Computed values

| Crystal | Space group | System | experiment | Theory | Remark | Result |
|---|---|---|---|---|---|---|
| PdCaSr2Ba | P4/mmm | - | - | DFT (PBEsol) | - | E_f -0.25 eV atom⁻¹ |
| GaW2C | P6_3/mmc | at 6 GPa | - | hybrid DFT (HSE06) | - | volume per atom 12.8 Å3/atom |
| KC2S2 | I4/mmm | - | - | DFT (PBEsol) | - | bulk modulus B0 10 GPa |
| CrLu2O6 | I-42m | - | - | DFT (r2SCAN) | - | lowest zone-center optical phonon frequency (negative if imaginary) 74.94 cm^-1 |
| Ta2W2Mo | I4mm | - | - | PET-OMAD-S (machine-learned potential) | - | E_f -0.11 eV atom⁻¹ |
| HgAgCuSiSeTe3 | P1 | - | - | DFT (PBEsol) | - | E_f -0.11 eV atom⁻¹ |
| MnTe | Cmc2_1 | -2.4% biaxial strain in the (100) plane | MnTe (P63/mmc): band gap = 1.3 eV (roughly, an indirect gap, at liquid-helium temperature, on a bulk sample) | DFT (PBEsol) | - | computed energy band gap 0.99 eV |
| AlIrRuTi | F-43m | - | - | PBEsol+DMFT | - | maximum long-time d-shell magnetic moment in the paramagnetic phase 0.020 Bohr magnetons; largest equal-time local magnetic moment of any d shell 1.504 Bohr magnetons |
| ZrNbN2 | P4/mmm | +2.25% shear strain between [110] and [001] | - | DFT (r2SCAN) | without LO-TO splitting | highest-frequency Γ mode without LO–TO splitting 517 cm^-1 |
| PNO2F6 | C2/m | at 3 GPa | - | HSE06+D3 | - | computed energy band gap 6.00 eV |
| AgBi3Se6 | P-1 | - | - | hybrid DFT (HSE06) | - | computed energy band gap 0.00 eV |
| Ra4AsP3H4 | R3m | - | - | TM | - | orientationally averaged effective hole mass (harmonic average) 0.336 m_0; mixing energy relative to RaAsH and RaPH in the R3m structure 1.966 meV/atom |
| GaAlNSb | Pmn21 | - | - | PBEsol+D4 | - | volume per atom 17.1 Å3/atom |
| NiCo2Ge2 | P3m1 | - | - | DFT (PBEsol) | without LO-TO splitting | highest-frequency Γ mode without LO–TO splitting 352 cm^-1 |
| Ti3Ag | Pm-3n | -3% biaxial strain in the (001) plane | unstrained Ti3Ag (P4/mmm): volume = 17.31 Å³/atom (diffraction) | HISS | - | volume per atom 16.1 Å3/atom |
| NiRe2O8 | P-3m1 | +2% biaxial strain in the (0001) plane | - | r2SCAN+rVV10 | - | volume per atom 14.9 Å3/atom |
| ZrAuAl2 | P4/mmm | - | - | DFT (LDA) | - | lowest zone-center optical phonon frequency (negative if imaginary) 89.88 cm^-1 |
| CuBC4N4 | P-43m | -2.4% biaxial strain in the (111) plane | - | DFT (LDA) | - | strain energy Es 2.427 meV/atom; mean biaxial stress (tension positive) -0.813 GPa |
| CdLi2SiSe4 | I-42m | - | - | hybrid DFT (HSE06) | - | average electron effective mass 0.21 m_0 |
| AlCuBaSi2 | I-4m2 | - | - | DFT (LDA) | doubtful: it includes the strain energy of another functional's geometry | E_f -0.34 eV atom⁻¹ |
| In2Ga4NP4As | P1 | -0.5% biaxial strain in the (100) plane | - | r2SCAN+rVV10 | - | volume per atom 20.2 Å3/atom |
| Ti3WN4 | Pmm2 | - | - | MS2 | - | computed energy band gap 0.00 eV |
| Sn8Ru3Mn | P422 | - | - | MS2 | doubtful: it includes the strain energy of another functional's geometry | mixing energy relative to MnSn2 and RuSn2 in the I4/mcm structure -22.51 meV/atom |
| GaHf2Sb3 | P-4m2 | on the lattice of Hf2SnSb3 | - | rev-vdW-DF2 | - | DOS within ~0.2 eV of EF 0.476 states/eV per atom |
| rhombohedral MoS2 | - | - | - | DFT (LDA) | - | computed lowest direct band-gap energy E_dir 1.682 eV |
| Zn2ScSbS3O3 | P1 | - | - | DFT (r2SCAN) | doubtful: the cell and its end members may not have kept one structure | mixing energy relative to ScZn2SbO6 and ScZn2SbS6 in the R3 structure 68.71 meV/atom |
| MgK2H3F | Immm | +1% biaxial strain in the (001) plane | - | DFT (PBEsol) | without LO-TO splitting | highest-frequency Γ mode without LO–TO splitting 1174 cm^-1 |
| ScRhNi2 | P4/mmm | on the lattice of ScRhPt2 | - | DFT (PBEsol) | without LO-TO splitting | highest-frequency Γ mode without LO–TO splitting 199 cm^-1 |
| InYGe2O7 | C2 | - | - | MS1 | - | E_f -2.26 eV atom⁻¹ |
| GaIn3Se2S2 | Cm | at 6 GPa | - | PET-OMAD-S+D3(BJ) (machine-learned potential) | - | lowest zone-center optical phonon frequency (negative if imaginary) 47.68 cm^-1 |
| VSi4C5 | P3m1 | - | - | HLE17 | - | net spin moment 0.10 μ_B/atom |
| rock-salt NbC | - | +2.25% uniaxial strain along [111] | unstrained NbC (Fm-3m): volume = 11.16 Å³/atom (diffraction) | hybrid DFT (HSE06) | - | volume per atom 11.2 Å3/atom |